When BiGaO3 (space group P63/mmc, #194) is calculated with LDA (VWN), the electron band mass is 0.30 m0.

When a sheet of TaSnS4 is calculated with PBEsol, the avg. NN distance r_NN is 2.493 Å, the thickness excluding van der Waals radii is 3.154 Å, the unit-cell parameter a is 3.478 Å, the length of lattice vector b is 12.40 Å and the mean S-site bond distance (CN = 3) is 2.517 Å.

When a sheet of CaH2O2 is calculated with HSE06, the calculated smallest direct gap is 5.158 eV.

When ZrSiO4 (space group F-43m, #216) (on the lattice of GeSiO4) is calculated with PBE0@PBE, the calculated smallest direct gap is 7.418 eV.

When Ru4Cu3Al3 (space group C2/m, #12) (-1.5% biaxial strain in the (001) plane) is calculated with PBEsol, the cell volume per atom is 12.7 Å^3/atom.

We ran PBEsol on AgLiCl2 (space group R-3m, #166) (remark: without LO-TO splitting) and found that its maximum zone-center phonon frequency (no LO-TO splitting) is 279 cm⁻¹.

When WMoS2Se2 (space group P-6m2, #187) (+2.4% biaxial strain in the (0001) plane) is calculated with GFN1-xTB (tight binding) (remark: doubtful: it relaxed to a cell whose proportions differ from the given one's by over 8%), the E(ε) − E(0) is 12.14 meV/atom and the average in-plane stress (tensile positive) is 4.291 GPa.

We ran SCAN on BaSrCrBiSe6 (space group F-43m, #216) and found that its average DOS within approximately ±0.2 eV of the Fermi level is 0.666 states/eV per atom, its spin polarization near E_F is 3.68 % and its highest spin moment of any atom is 2.929 μB.

When 2H-CrSe2 (+2% biaxial strain in the (0001) plane) is calculated with GW (G0W0@PBE), the calculated energy band gap is 0.66 eV. In the lab, CrSe2 (1H (trigonal prismatic) monolayer, P63/mmc) shows a band gap of 0.75 eV (monolayer, film, nanostructure, scanning tunneling spectroscopy).

When WCrO6 (space group P4/mmm, #123) is calculated with PET-OMat-S (machine-learned potential) (remark: without LO-TO splitting), the maximum zone-center phonon frequency (no LO-TO splitting) is 692 cm⁻¹.

When SnGeTe2 (space group P4/mmm) (+1% biaxial strain in the (001) plane) is calculated with PET-OMat-S (machine-learned potential), the cell volume per atom is 30.6 Å^3/atom.

When NiTiSb (space group F-43m, #216) is calculated with r2SCAN, the cell volume per atom is 17.2 Å^3/atom. Measurements on it find a volume of 16.92 Å³/atom (diffraction).

We ran PET-OMat-S (machine-learned potential) on CoNi2Cu3 (space group Cm) and found that its cell volume per atom is 11.4 Å^3/atom.

When Sn7CuO8 (space group Cm) is calculated with LDA+U, the highest spin moment of any atom is 0.408 μB.

When hexagonal GeSb4Te7 (space group P-3m1) (+1% biaxial strain in the (0001) plane) is calculated with LDA (remark: doubtful: the gap is so narrow that the bands may be crossed or inverted), the calculated energy band gap is 0.04 eV. When GeSb4Te7 (amorphous) is measured, the optical gap is 0.5 eV (film, optical transmission).

When Y2ScAlO6 (space group P-6m2, #187) (on the lattice of La2ScAlO6) is calculated with rSCAN, the calculated smallest direct gap is 3.518 eV.